DFT results

| Crystal | Space group | System | lab value | Method | Calculated VBM–CBM gap [eV] |
|---|---|---|---|---|---|
| Ta2Nb2CN3(010) | No. 12 | film thickness 4.5 Å | - | PBEsol | 0.00 |
| AlNO4 | P21 | - | - | PBE+D3 | 5.31 |
| AlTaN2O(010) | No. 9 | film thickness 12.2 Å | - | B3LYP | 2.67 |
| platinum(IV) sulfide (PtS2) | No. 164 | atomically thin sheet, 1-layer slab | PtS2 (P-3m1): optical gap 1.6 eV (nanostructure, 1 layer) | HSE06 | 2.73 |
| ordered In0.75Ga0.25Se | No. 8 | - | - | PBE+D3(BJ) | 0.34 |
| Cd5S3SeTe | No. 160 | - | - | HSE06 | 0.70 |
| ordered AlP0.6As0.4(100) | No. 44 | film thickness 5.9 Å | - | PBE+D3(BJ) | 0.25 |
| In2O3 | - | (0001) film, about 10 Å thick, with Y for the outermost In | - | PBE0@PBE | 3.92 |
| GeSb2Se2Te2 | No. 160 | atomically thin sheet, 1-layer slab | - | HSEsol | 0.87 |
| zinc-blende GaP | F-43m | - | band gap 2.26 eV (approximate) | PBE+D4 | 1.61 |
| fcc Ir | Fm-3m | (001) surface, 5.8 Å film | bulk Ir (fcc, Fm-3m): band gap 0 eV (a metal, no gap) | PBE+rVV10L | 0.00 |
| In4Ga4As4BiSb3 | R3m | - | - | r²SCAN+D3(BJ)-ATM | 0.00 |